triclinic C6H16O14 [P-1] by PET-OMAD-S+D3(BJ) (machine-learned potential) → mean atomic volume 7 Å^3/atom [expt.: volume 7.50 Å³/atom (295 K, diffraction)]
tetragonal TiTaGe [I4/mmm] by SevenNet-0 (machine-learned potential) → G_Hill 46.62 GPa, Hill Young's modulus EH 127.6 GPa, C11 189.8 GPa, C12 144.1 GPa, C13 123.6 GPa, C33 314.5 GPa
In2AsSb [P4/nmm], started as P4/nmm by DFT-PBEsol → formation enthalpy 0.0 eV atom⁻¹
USn [R-3m] by DFT-PBEsol → density of states within about 0.2 eV of the Fermi energy 2.190 states/eV per atom, average Fermi velocity 2.371 10⁵ m/s, spin polarisation near the Fermi level 56.33 %, largest local magnetic moment (spin contribution) 1.742 μB
trigonal NbV2S2Se4 [P3m1], FM state by rev-vdW-DF2 (remark: doubtful) → magnetic moment 0.2 μB per atom
tetragonal Hf2Ir2Co2GaAl [P-4m2], -2.4% isotropic strain within the (001) plane by DFT-r2SCAN (remark: doubtful) → magnetic moment 0.2 μB per atom
BaScCuSe3 [Cmcm], -1.5% uniaxial strain along [100] by DFT-r2SCAN → hole effective mass (harmonic mean over directions) 0.463 m_0, energy difference ΔE with respect to the unstrained lattice 1.694 meV per atom, longitudinal stress in uniaxial tension (+) or compression (−) -1.491 GPa
cubic TiCrIrZn [F-43m], -1% uniaxial strain parallel to [001] by PET-OMat-S (machine-learned potential) → energy difference ΔE with respect to the unstrained lattice 0.650 meV per atom, longitudinal stress in uniaxial tension (+) or compression (−) -1.452 GPa
cubic Cr3Si [Fm-3m] by optB86b-vdW (remark: without LO-TO splitting) → highest-frequency Γ mode without LO–TO splitting 386 cm^-1
monoclinic C6H4BrNO3 [P21/c], at 1 GPa by r2SCAN+rVV10 (remark: doubtful) → electron band mass 1.92 m_0
tetragonal CrCo4Ga3 [P4/mmm] by DFT (LDA) → mL (most magnetic element) 0.006 μB, Poisson's ratio (Voigt–Reuss–Hill average) 0.351, polycrystalline longitudinal elastic wave velocity vl 5.931 km s⁻¹, transverse sound velocity vt of the polycrystalline aggregate 2.842 km s⁻¹, Debye characteristic temperature from elastic data 427.6 K
monoclinic benzene (C6H6), at 0.5 GPa by HSE06+D3 (remark: doubtful: two programs disagree under rVV10) → length of lattice vector a 5.533 angstrom, lattice parameter c 7.703 angstrom, change in cell volume -4.821 %